Measurements on LaAlO3 (perovskite, R-3c) find a formation enthalpy of -1801.6 kJ/mol (298 K). LaAlO3 (space group Cm) was studied in MACE-MPA-0 (machine-learned potential), where its ΔEf equals -3.25 eV per atom. Experimentally, unstrained PdSi (Pnma) has a volume of 14.51 Å³/atom (diffraction). MnP-type palladium monosilicide (+0.75% (001) biaxial strain) was studied in PBE, where its volume equals 15.2 Å3/atom. Within PET-OMAD-S (machine-learned potential), BiLiPd2 (space group Fm-3m) (remark: without LO-TO splitting) is found to have a maximum zone-center phonon frequency (no LO-TO splitting) of 308 cm⁻¹. Within PBE, Fe2Pt3Ni3 (space group P4mm) (+2% biaxial strain in the (001) plane) is found to have a total magnetic moment per atom of 1.16 μB/atom. Zr2Si3C3Sn2 (space group R3m) was studied in MACE-MPA-0 (machine-learned potential) (remark: without LO-TO splitting), where its maximum zone-center phonon frequency (no LO-TO splitting) equals 720 cm⁻¹. NbTaNa2O6 (space group R3) was studied in PBE, where its polycrystalline shear modulus in the Voigt-Reuss-Hill approximation equals 57.86 GPa, its Hill Young's modulus EH equals 148.3 GPa, its elastic constant C11 equals 211.6 GPa, its elastic constant C12 equals 68.48 GPa and its elastic constant C13 equals 65.71 GPa. When unstrained AgGaS2 (chalcopyrite, I-42d) is measured, a = 5.75, c = 10.29 Å (298 K) and the density is 4.7 g/cm³ (298 K). chalcopyrite AgGaS2 (space group I-42d) (-1% biaxial strain in the (001) plane) was studied in LDA, where its cell length a equals 5.534 Å, its lattice constant c equals 10.66 Å, its density ρ equals 4.919 g/cm³, its avg. NN distance rNN equals 2.327 Å, its minimum first-shell distance around Ga equals 2.285 Å and its largest Ga–ligand distance in the first coordination shell equals 2.285 Å. ordered Hf0.5Zr0.5O2 (space group Cmmm) was studied in r2SCAN, where its volume equals 12.6 Å3/atom. baddeleyite-type titania (+2% (100) biaxial strain) was studied in PBEsol, where its strain-induced change in total energy equals 8.987 meV/atom and its half-trace of the in-plane stress tensor (compression negative) equals 7.327 GPa. Ti2ZrCN2 (space group P3m1) (+2% uniaxial strain along [1-100], other dimensions held) was studied in PBEsol, where its density of electronic states g(E) within roughly 0.2 eV on either side of the Fermi level equals 0.378 states/eV per atom, its strain-induced change in total energy equals 6.179 meV/atom and its σ (uniaxial, tension positive) equals 9.491 GPa. Measurements on Ga0.25Al0.75N (alloy, P63mc) find a band gap of 5.2 eV (film, doped, 295 K, photoluminescence). ordered Ga0.25Al0.75N (space group Cm) (Cm-ordered) was studied in LDA, where its calculated VBM–CBM gap equals 3.63 eV. An atomically thin sheet of ordered W0.5Mo0.5Se2 (strained +3% along both in-plane axes) was studied in PBE0@PBE, where its calculated direct gap Eg,dir equals 2.313 eV. As measured, unstrained HfO2 (P21/c) has a volume of 11.53 Å³/atom (diffraction). HfO2 (hafnia) (space group C2/m) (+0.8% (100) biaxial strain) was studied in PBE, where its volume equals 14.8 Å3/atom. Within PBEsol, MoW2Si6 (space group C222) (+1.5% strain applied along the [100] axis) is found to have a strain-induced change in total energy of 3.565 meV/atom and a σ (uniaxial, tension positive) of 5.682 GPa. Cd6SeTe5 (space group Cmmm) was studied in PET-MAD-S 1.6 (machine-learned potential), where its lowest q = 0 optical phonon frequency ν_opt (minus sign if imaginary) equals -37.32 cm⁻¹. Within PBE, ordered W0.5Mo0.5Si2 (space group C2/m) is found to have a density of electronic states g(E) within roughly 0.2 eV on either side of the Fermi level of 0.088 states/eV per atom.